First-principles data

orthorhombic FeAl [Imma], pressurized to 6 GPa | PBEsol+DMFT (remark: doubtful: the cells may differ in a second way, such as a distortion that only some of them made, so their differences needn't come from the stated change) | largest lasting moment of a d shell in the paramagnet 0.964 μB | largest instantaneous moment of a d shell 1.910 μB | mass enhancement of the quasiparticles 2.579
monoclinic AgNCO [P21/m], (001) plane strained biaxially by -1% | LDA | lowest optical phonon at the zone centre (negative if imaginary) 30.10 cm⁻¹
K2PbBr4 [C2/m] | TPSS | mean electron mass 0.67 m_e
rhombohedral B2NP [R3m] | GFN1-xTB (tight binding) | bulk modulus 220 GPa
A15 V3Ir, +3% [001] uniaxial strain | WC | volume 13.6 Å³/atom; vs measured: unstrained V3Ir (Pm-3n): volume 13.70 Å³/atom (diffraction)
orthorhombic ZnAlPO [Pca21] | HSE06 | computed band gap 2.27 eV
cubic Ba3MgO [Pm-3m] | HSE06 | volume 35.1 Å³/atom
chalcopyrite AgFeSe2 | AM05 (remark: doubtful: the gap is so narrow that the bands may be crossed or inverted) | computed band gap 0.05 eV; vs measured: band gap 0.23 eV (chalcopyrite)